Simulation summary

With HSE06@PBE, we obtain for a sheet of HfSSe (space group P2/m) (1 layer) an ionization energy of 6.3 eV.

With PBEsol, we obtain for MgIn2HfO6 (11-20) (space group P-3m1) (3.5 Å thick film) an ionization energy of 6.2 eV.

With r2SCAN+rVV10, we obtain for GeSi2C2Sn (010) (space group Cm) (6.9 Å thick film) an ionization energy of 4.9 eV.

Calculations on Ga2Al3P4As (010) (space group Cm) (5.8 Å thick film) with PBEsol yield an ionization energy of 5.5 eV.

With r2SCAN+D3(BJ), we obtain for a sheet of Mo2SSe3 (space group Pmn21) (1 layer) (remark: doubtful) an ionization energy of 5.8 eV.

With PBE, we obtain for Ga2Al3As2Sb3 (010) (space group Cm) (8.5 Å thick film) an ionization energy of 4.9 eV.

With PBEsol, we obtain for GaAl3PSb3 (010) (space group Cm) (10.6 Å thick film) an ionization energy of 4.9 eV.

Calculations on an ultrathin sheet of ScGe2SbS5 (space group P3m1) (layer count 1) with rev-vdW-DF2 (remark: doubtful) yield an ionization energy of 6.6 eV.

With PBE, we obtain for an ultrathin sheet of In2TeSe (remark: doubtful) an ionization energy of 5.6 eV.

When SnSe (orthorhombic (GeS-type, Pnma)) is measured, the ionisation energy is 4.92 eV ((100) face, XPS secondary cut-off). Calculations on an ultrathin sheet of orthorhombic stannous selenide (space group Pnma) (3-layer) with r2SCAN+rVV10 yield an ionization energy of 4.6 eV.

Calculations on the (001) surface of GeSiO4 (space group P21/c) (9.4 Å film) with PBE yield an ionization energy of 7.1 eV.

Calculations on an ultrathin sheet of MgHgBr4 with PBEsol+D3(BJ) yield an ionization energy of 6.9 eV.